Within HSE06 hybrid DFT, monoclinic InAsTe₃ (space group P2₁/c) is found to have a theoretical band gap E_g of 1.09 eV. orthorhombic Li₃BS₃ (space group Pnma) was studied in r2SCAN meta-GGA, where its calculated density equals 1.68 g/cm^3, its energy above the convex hull of competing phases equals -6 meV/atom and its cohesive energy equals 4.01 eV atom⁻¹. Ti(CO3)2 (space group P21/c) was studied in r2SCAN, harmonic, where its r2SCAN frequency of the lowest optical mode at Γ (negative values denote imaginary frequencies) equals 33 1/cm, its max. phonon frequency at q = 0 (r2SCAN, without NAC) equals 1597 1/cm, its min. cell-doubling phonon freq. (r2SCAN, imaginary as negative) equals 45 1/cm, its softest unstable phonon frequency calculated with the r2SCAN functional (negative, or 0 if there is none) equals 0 1/cm, its r²SCAN maximum phonon frequency ω_max equals 1660 1/cm and its centre of gravity of the r²SCAN vibrational density of states equals 600 1/cm. Within r2SCAN meta-GGA, rhombohedral La₃Zr₅N₈ (space group R-3m) is found to have a formation enthalpy of -1.74 eV atom⁻¹. Within an optimally tuned hybrid with spin-orbit coupling, orthorhombic AgAlTeSe (space group I2₁2₁2₁) is found to have a theoretical band gap E_g of 2.40 eV. Within HSE06 hybrid DFT, Tl2BeCl4 (space group Pnma) is found to have a theoretical band gap E_g of 5.01 eV. Within DD-RSH-CAM, monoclinic B₄C (space group Cm) is found to have a theoretical electronic band gap from the dielectric-dependent range-separated hybrid DD-RSH-CAM of 4.02 eV. When B4C (rhombohedral, R-3m) is measured, the band gap is 2.1 eV (298 K, listed as direct). orthorhombic RhGe (space group Pnma) was studied in r2SCAN meta-GGA, where its net spin moment equals 0.00 μB/atom. La2Ni2O5 (space group C2/c) was studied in r2SCAN+U (on a learned potential's structures, which DFT didn't relax again where its forces were small, with any size correction from that potential's own relaxations) (remark: here with no correction for the supercell's size), where its O vacancy migration barrier along the lowest-energy path equals 1.13 eV. Within BEEF-vdW, on RPBE's structures, monoclinic LiCu₆Zn₃(101) (space group P2₁/m) (remark: relaxed again to a volume 9% larger than its try's) is found to have a S adsorption energy (BEEF-vdW) of -1.68 eV. monoclinic Pd₅Te₆ (space group C2/m) was studied in r2SCAN meta-GGA, where its calculated density equals 8.23 g/cm^3, its energy above the convex hull of competing phases equals 76 meV/atom, its cohesive energy equals 3.39 eV atom⁻¹ and its electronic density of states at the Fermi level N(E_F) equals 0.62 per eV per atom. rhombohedral CeThN₂ (space group R-3m) was studied in r2SCAN meta-GGA, where its formation enthalpy equals -1.73 eV atom⁻¹. monoclinic Zn₅Al₂S₈ (space group C2) was studied in HSE06 hybrid DFT, where its theoretical min. direct gap equals 3.64 eV. Within r2SCAN meta-GGA, CrIr5 (space group C2/m) is found to have a bulk modulus B_0 of 329 GPa. trigonal LaMg₄Ir (space group P3₂21) was studied in r2SCAN meta-GGA, where its volume equals 23.1 A^3/atom. The (112) surface of Cr5Si3 (space group I4/mcm) was studied in r2SCAN meta-GGA, where its electron work function equals 4.08 eV. Within r2SCAN meta-GGA, orthorhombic SrCu₂Se₂ (space group Pnma) is found to have a calculated density of 6.08 g/cm^3, an energy above the convex hull of competing phases of 35 meV/atom and a cohesive energy of 3.94 eV atom⁻¹. FeCrTeO6 (space group P42nm) was studied in r2SCAN meta-GGA, where its formation enthalpy equals -1.66 eV atom⁻¹. The (20-21) surface of PrPdZn (space group P-62m) was studied in r2SCAN meta-GGA, where its surface energy equals 1.08 J m⁻². Within r2SCAN+rVV10, monoclinic ordered TlI₀.₄Cl₀.₆ (space group C2/m) is found to have a bulk modulus B_0 of 19 GPa. Zr6AuBi2 (space group P-62m) was studied in r2SCAN meta-GGA, where its G-modulus equals 56 GPa and its Young's modulus (Y) equals 144 GPa. Within r2SCAN meta-GGA, tetragonal Ag₂WSe₄ (space group I-42m) is found to have an ε_elec from r2SCAN of 6.93. triclinic Sm₃AuO₆ (space group P-1) was studied in r2SCANh, where its volume equals 14.4 A^3/atom. As measured, Sm3AuO6 (P-1) has a volume of 14.46 Å³/atom (diffraction). The (211) surface of Y2Ru (space group I4/mcm) was studied in r2SCAN meta-GGA, where its electron work function equals 2.69 eV.